Calculated properties

We ran PET-OMAD-S (machine-learned potential) on naquite (FeSi) and found that its atomic volume is 10.7 Å³/atom.

We ran r2SCAN meta-GGA on Fr2Na6Te3Se in Fmm2 and found that its lowest Γ-point phonon frequency excluding acoustic modes (imaginary reported as negative) is 28.15 1/cm, its direction-averaged optical dielectric constant is 3.920 and its long-wavelength refractive index n∞ averaged over polarisation directions is 1.980.

We ran PET-OMat-S (machine-learned potential) on CaCoMnGe2 in I-4m2 (ε_biax = +1.5% in the (001) plane) and found that its lowest Γ-point phonon frequency excluding acoustic modes (imaginary reported as negative) is 102.9 1/cm.

When Rb2TiCl6 in P-3m1 is calculated with DFT (PBEsol), the lowest Γ-point phonon frequency excluding acoustic modes (imaginary reported as negative) is 48.02 1/cm, the direction-averaged optical dielectric constant is 3.543, the long-wavelength refractive index n∞ averaged over polarisation directions is 1.882 and the ne − no is -0.012.

We ran HSE06 hybrid DFT on BaZrN2 in P4/nmm (pressurized to 12 GPa) and found that its calculated minimum direct energy gap is 1.925 eV. When BaZrN2 (P4/nmm) at ambient pressure is measured, the smallest direct gap is 1.99 eV (298 K, diffuse reflectance).

We ran r2SCAN+D3(BJ) on PdGeS4 in P-1 and found that its ω_max(Γ) of the simulation cell is 361.9 1/cm.

When Nb4VRu in P4/mmm is calculated with DFT (PBEsol), the bulk resistivity at room temperature is 15.9 μΩ·cm.

When Zn2GeO4 in Imma is calculated with HSE06 hybrid DFT, the calculated bandgap energy is 3.23 eV. Experimentally, Zn2GeO4 (R-3) has a band gap of 4.68 eV.

When WAlO4 in C2/m is calculated with r2SCAN meta-GGA, the G_Hill is 154.1 GPa, the isotropic Young's modulus in the Voigt–Reuss–Hill (VRH) scheme is 387.9 GPa, the Voigt-Reuss-Hill Poisson ratio ν_VRH is 0.259, the vL (polycrystal) is 7.864 km/s and the aggregate shear-wave velocity VS is 4.486 km/s.

We ran PBEsol+DMFT on RhZnSn in F-43m (using the AgZnSn cell parameters) and found that its highest long-lived on-site d-electron moment in the paramagnetic (PM) phase is 0.064 μB, its largest instantaneous d-electron local moment is 1.104 μB and its quasiparticle mass enhancement factor m*/mb is 1.071.

When hcp Ag (+4.5% shear, axes [0001] and [11-20]) is calculated with EAM (force field), the lowest Γ-point phonon frequency excluding acoustic modes (imaginary reported as negative) is 74.88 1/cm.

We ran MACE-MPA-0 (machine-learned potential) on Heusler TiFe2Sn and found that its atomic volume is 13.8 Å³/atom. As measured, it has a volume of 14.01 Å³/atom (diffraction).

When Ca2LaNbO6 in R3 (biaxially strained by +2% in the (0001) plane, cell otherwise fixed) is calculated with r2SCAN meta-GGA, the mean nearest-neighbor separation is 2.120 angstrom, the smallest first-neighbour distance of niobium is 1.956 angstrom and the maximum distance from Nb to its first-shell neighbors is 2.111 angstrom.

When ReFeB2 in Amm2 (using the MnFeB2 cell parameters) is calculated with MS-B86bl, the net magnetic moment μ is 0.38 μ_B/atom.

When NaCuZnSnSe4 in I-4 is calculated with DFT (PBEsol), the incompressibility is 48 GPa.

We ran r2SCAN meta-GGA on BaPdAsO6 in P312 and found that its electronic density of states near the Fermi level (within about 0.2 eV) is 0.592 states/eV per atom.

When CaTaIr in P4/nmm is calculated with r2SCAN meta-GGA, the electronic density of states near the Fermi level (within about 0.2 eV) is 0.626 states/eV per atom, the unscreened plasma energy averaged over polarisation directions is 3.947 eV, the unscreened plasma energy in the basal plane is 4.631 eV, the Drude plasma energy ħω_p along the c axis is 1.958 eV, the bulk resistivity × MFP, directional mean is 15.88 10⁻¹⁶ Ω m² and the ρλ perpendicular to the c-axis is 11.50 10⁻¹⁶ Ω m².

We ran DFT (PBEsol) on NaAcPH in P4/nmm and found that its elastic stiffness coefficient c13 is 46.90 GPa, its elastic stiffness coefficient c33 is 47.83 GPa, its elastic stiffness coefficient c44 is 41.70 GPa, its Voigt-Reuss-Hill Poisson ratio ν_VRH is 0.281, its vL (polycrystal) is 3.920 km/s and its aggregate shear-wave velocity VS is 2.163 km/s.

When MgTiPtPd in F-43m is calculated with SOGGA11, the formation energy from the elements is -0.79 eV/atom.

When SiO2 in P6322 (+3.38% shear, axes [11-20] and [1-100]) is calculated with AK13 (remark: doubtful: the cells may differ in a second way, such as a distortion that only some of them made, so their differences needn't come from the stated change), the direction-averaged optical dielectric constant is 2.022. Experiment gives unstrained SiO2 (phase not stated) an electronic permittivity of 2.3 (from n squared).

When Zr2Se in P-3m1 (using the Zr2S cell parameters) is calculated with SCAN, the electronic density of states near the Fermi level (within about 0.2 eV) is 0.334 states/eV per atom and the ⟨vF⟩ is 3.226 10⁵ m/s.

We ran HSE06 hybrid DFT on Rb2TlI3 in Immm (ε_biax = +1.5% in the (001) plane) (remark: without LO-TO splitting) and found that its highest-frequency Γ mode without LO–TO splitting is 71 1/cm.

When In4P3Sb in R3m is calculated with rev-vdW-DF2, the atomic volume is 28.8 Å³/atom.

We ran r2SCAN meta-GGA on Y3Sc2InN6 in C2/m (under uniaxial strain of +3.6% in the [010] direction, other dimensions fixed) and found that its calculated minimum direct energy gap is 1.082 eV.